Computed values

formula, space group, theory, result, measured
Na3MoO4F, Pnma, DFT (r2SCAN), second-order elastic constant C44 27.5 GPa; second-order elastic constant C55 22.4 GPa; second-order elastic constant C66 17.7 GPa, -
orthorhombic Cd2ZnSe2S, "Cmc21, #36", r2SCAN+rVV10, second-order elastic constant C11 89.3 GPa; second-order elastic constant C12 52.6 GPa; second-order elastic constant C13 43.2 GPa; second-order elastic constant C22 88.3 GPa; second-order elastic constant C23 43.0 GPa; second-order elastic constant C33 98.7 GPa, -
orthorhombic La2SiP, "Cmcm, #63", r2SCAN+rVV10, second-order elastic constant C11 135 GPa; second-order elastic constant C12 50.8 GPa; second-order elastic constant C13 57.7 GPa; second-order elastic constant C22 118 GPa; second-order elastic constant C23 29.8 GPa; second-order elastic constant C33 132 GPa, -
orthorhombic Ca4Cu4Si3, "Cmcm, #63", DFT (r2SCAN), second-order elastic constant C11 143 GPa; second-order elastic constant C12 34.9 GPa; second-order elastic constant C13 40.7 GPa; second-order elastic constant C22 94.5 GPa; second-order elastic constant C23 47.2 GPa; second-order elastic constant C33 126 GPa, -
CuAlCOCl4, P-1, r2SCAN+rVV10, second-order elastic constant C24 0.4 GPa; second-order elastic constant C25 -0.4 GPa; second-order elastic constant C26 2.2 GPa; second-order elastic constant C34 -0.3 GPa; second-order elastic constant C35 0.5 GPa; second-order elastic constant C36 0.8 GPa, -
monoclinic RbCr5S8, "C2/m, #12", DFT (r2SCAN), second-order elastic constant C46 9.5 GPa, -
rhombohedral Cr3RhS6, "R-3, #148", DFT (r2SCAN), second-order elastic constant C11 150 GPa; second-order elastic constant C12 41.0 GPa; second-order elastic constant C13 54.8 GPa; second-order elastic constant C33 140 GPa; second-order elastic constant C44 67.7 GPa; second-order elastic constant C14 -4.2 GPa, -
rocksalt EuS, -, r2SCAN+rVV10, second-order elastic constant C11 152 GPa; second-order elastic constant C12 9.7 GPa; second-order elastic constant C44 29.9 GPa, "C11 = 130 GPa (ultrasonic velocity), C12 = 11 GPa (ultrasonic velocity), C44 = 27 GPa (ultrasonic velocity)"
triclinic C12H26Cl4N2O2Pt, "P-1, #2", r2SCAN+rVV10, second-order elastic constant C24 1.1 GPa; second-order elastic constant C25 0.3 GPa; second-order elastic constant C26 -0.5 GPa; second-order elastic constant C34 -0.2 GPa; second-order elastic constant C35 -0.6 GPa; second-order elastic constant C36 0.4 GPa, -
tetragonal NiGe, "P4/nmm, #129", DFT (r2SCAN), second-order elastic constant C11 162 GPa; second-order elastic constant C12 144 GPa; second-order elastic constant C13 107 GPa; second-order elastic constant C33 347 GPa; second-order elastic constant C44 78.4 GPa; second-order elastic constant C66 97.9 GPa, -
trigonal Sr2NiCu3Si2, "P3m1, #156", DFT (r2SCAN), second-order elastic constant C11 188 GPa; second-order elastic constant C12 61.0 GPa; second-order elastic constant C13 20.2 GPa; second-order elastic constant C33 119 GPa; second-order elastic constant C44 16.0 GPa; second-order elastic constant C14 1.4 GPa, -
triclinic RuMo2Te4, "P1, #1", r2SCAN+rVV10, second-order elastic constant C45 0.8 GPa; second-order elastic constant C46 0.8 GPa; second-order elastic constant C56 -0.2 GPa, -
monoclinic RbBaAsS4, "P21/m, #11", r2SCAN+rVV10, second-order elastic constant C44 11.7 GPa; second-order elastic constant C55 12.0 GPa; second-order elastic constant C66 8.3 GPa; second-order elastic constant C15 -10.4 GPa; second-order elastic constant C25 0.2 GPa; second-order elastic constant C35 -0.9 GPa, -
triclinic Mn(N2H5)2(SO4)2, "P-1, #2", r2SCAN+U+rVV10, second-order elastic constant C11 99.2 GPa; second-order elastic constant C12 37.2 GPa; second-order elastic constant C13 26.0 GPa; second-order elastic constant C22 58.5 GPa; second-order elastic constant C23 23.3 GPa; second-order elastic constant C33 74.6 GPa, -
CaMn4O8, C2/m, r2SCAN+U, second-order elastic constant C44 23.8 GPa; second-order elastic constant C55 24.7 GPa; second-order elastic constant C66 82.6 GPa; second-order elastic constant C15 -9.3 GPa; second-order elastic constant C25 5.0 GPa; second-order elastic constant C35 8.3 GPa, -
V3WSe8, Cm, r2SCAN+rVV10, second-order elastic constant C46 -9.4 GPa, -